YAlTiO5 [C2/c] / r²SCAN / high-frequency dielectric constant ε$_∞$ (r2SCAN): 4.35
Zr$_2$Ta$_2$O$_9$ [Amm2], temperature: 300, mass of: Zr, mass: 178.5 / Boltzmann equation in the hybrid HSE06, with Zr's mass set to 178.5 / proportion of lattice thermal conductivity due to interband phonon tunnelling at 300 K (Boltzmann transport, HSE06, modified mass for one element): 6.42 % / HSE06-BTE ratio of four-phonon to total scattering for heat-conducting modes at T = 300 K, with the mass of one atomic species altered: 9.5 % / phonon mean free path at 50% cumulative lattice thermal conductivity at 300 K (BTE, HSE06, one element's mass changed): 16.4 nm / HSE06 phonon BTE thermal conductivity in the a direction at 300 K with a modified mass for one atomic species: 3.80 W/mK / HSE06 phonon thermal conductivity in the b direction at 300 K from Boltzmann transport theory with one element's mass artificially altered: 12.29 W/mK / κ$_{ph}$ parallel to c at 300 K from the Peierls–Boltzmann equation at the HSE06 level, with one element assigned a different mass: 9.67 W/mK
RhH$_3$ [Cmcm] / r2SCAN+rVV10 / ΔE$_f$: 0.04 eV per atom
Te$_2$O$_5$ [C2/c] / r2SCAN+rVV10 / density: 6.20 g/cm^3 / decomposition energy (negative if stable): 59 meV per atom / atomization energy per atom: 3.76 eV per atom [experimental value: Te2O5 (P21): density = 5.69 g/cm³]
Be6Al4Si8C11N4 [P3m1] / r2SCAN+rVV10 / ΔE$_f$: -0.60 eV per atom
CdTa2O6 [Pnma], (100) surface / r²SCAN / surface energy: 1.24 J/m^2
CuAu-ordered CuAlSe2 [P-4m2] / r²SCAN / volume: 21.6 Å³ per atom [experimental value: CuAlSe2 (I-42d): volume = 21.54 Å³/atom (diffraction)]
ZnGeAsP [Cc] / r2SCANh / theoretical band gap: 1.67 eV
HgS [C2/c], temperature: 600, bands: hse06, carriers: electrons, doping: 19 / AMSET without the carriers' screening of phonons (r2SCAN's bands fitted to HSE06's, with spin-orbit coupling) / AMSET thermopower at n = 10¹⁹ cm⁻³ and T = 600 K: -374 μV/K / peak n-type thermoelectric power factor S²σ at 600 K from AMSET: 8.8 μW/(cm K²) / n-type PF_max at 600 K (AMSET, best axis): 14.4 μW/(cm K²) / best-to-worst-axis S²σ ratio at 600 K from AMSET, at the electron concentration that maximizes the best-axis S²σ: 3.5 / ZT at optimal n-type doping (T = 600 K, assumed κ$_L$): 0.33
PbMnSBr2 [Pnma] / r2SCAN+U+rVV10 / ΔE$_f$: -1.03 eV per atom
CsCl-type ZrCu / r²SCAN / ΔE$_f$: -0.12 eV per atom
GeSeS [I-42d] / GGA-PBEsol / bulk modulus: 3 GPa
InGa$_3$Se$_4$ [P6$_3$mc] / r²SCAN / high-frequency dielectric constant ε$_∞$ (r2SCAN): 6.97
BaS$_9$ [P1], element: Ba / r2SCAN, harmonic / min ω$_{opt}$(Γ) (r2SCAN, < 0 if imaginary): 33 cm⁻¹ / highest Γ-point phonon frequency without LO-TO splitting (r2SCAN): 479 cm⁻¹ / lowest cell-doubling phonon frequency (r2SCAN, negative if imaginary): 2 cm⁻¹ / r2SCAN most negative phonon frequency (0 if no imaginary modes): 0 cm⁻¹ / phonon cutoff frequency from r2SCAN: 485 cm⁻¹ / centre of gravity of the r²SCAN vibrational density of states: 209 cm⁻¹
PbPt$_3$O$_6$ [Cmmm] / r²SCAN / bulk modulus: 200 GPa
scheelite-type TlReO$_4$ / r2SCAN+rVV10 / G: 8 GPa / Young's modulus E: 22 GPa
V$_3$Cr$_3$GeSi [Ia-3] / r2SCAN, quasi-harmonic to first order / r²SCAN orientation-averaged coefficient of linear thermal expansion at 300 K: 7.2 10⁻⁶/K / mean linear CTE (300–1000 K, r2SCAN): 8.1 10⁻⁶/K / r2SCAN Grüneisen parameter γ at 300 K: 1.64 / r2SCAN thermal pressure coefficient at 300 K: 4.92 MPa/K
CdZnSb$_3$As [P4$_1$] / r2SCANh / net spin moment: 0.00 Bohr magnetons per atom
CuNbN$_2$ [R-3m] / r²SCAN / bulk modulus: 211 GPa
GaAlS$_3$ [Cc] / HSE / theoretical band gap: 3.36 eV
LiCoB$_4$ [Cmmm] / r²SCAN / ΔE$_f$: -0.14 eV per atom
SOF$_2$ [P2$_1$2$_1$2$_1$] / optB86b-vdW / density: 2.18 g/cm^3 / decomposition energy (negative if stable): 13 meV per atom
SrCu$_4$Sn$_2$ [I4/mcm] / r²SCAN / G: 36 GPa / Young's modulus E: 95 GPa
VCr$_3$SiB$_4$ [Imm2] / r²SCAN / bulk modulus: 295 GPa